{"compound": "delafossite PdCoO2", "space_group": "R-3m", "system": "at 7.5 GPa", "method": "DFT (r2SCAN)", "e-ph resistivity at 300 K (I ∥ ab) [μΩ·cm]": 2.634, "phonon contribution to the c-axis resistivity at 300 K [μΩ·cm]": 997.0, "λ": 0.054, "mean free path l_e of conduction electrons at 300 K [nm]": 59.15, "experiment": "PdCoO2 (R-3m) at ambient pressure: resistivity 1070 μΩ cm (single crystal, along c, 300 K); PdCoO2 (delafossite, R-3m) at ambient pressure: resistivity 2 μΩ cm (in the basal plane, 298 K)"}
{"compound": "SrPbFeBiO6", "space_group": "F-43m, No. 216", "method": "hybrid DFT (HSE06)", "remark": "not the ground state; doubtful", "lowest optical phonon frequency at Γ (imaginary shown as negative) [cm⁻¹]": -165.6}
{"compound": "GeBiF5", "space_group": "C2/c, No. 15", "method": "sX-LDA", "calculated lowest direct band-gap energy E_dir [eV]": 3.897}
{"compound": "Cu4Zn2Sn2Se7S", "space_group": "P1, No. 1", "method": "DFT (r2SCAN)", "average distance from Se to its 4 nearest neighbors [Å]": 2.470}
{"compound": "Mg2In2Se5", "space_group": "P-3m1", "method": "DFT-LDA", "CBM effective mass [m_0]": 0.08}
{"compound": "TlGeSbCl6", "space_group": "P312", "method": "vdW-DF2", "remark": "doubtful: it relaxed to a cell whose proportions differ from the given one's by over 8%; without LO-TO splitting", "top zone-centre optical mode [cm⁻¹]": 236}
{"compound": "ScPd4Au", "space_group": "F-43m", "method": "hybrid DFT (HSE06)", "formation enthalpy [eV/atom]": -0.6}
{"compound": "BaBiO2I", "space_group": "I4mm, No. 107", "system": "+4.5% shear, axes [100] and [001]", "method": "SevenNet-0 (machine-learned potential)", "ΔE vs. the undeformed cell [meV/atom]": -0.096, "τ [GPa]": 0.004}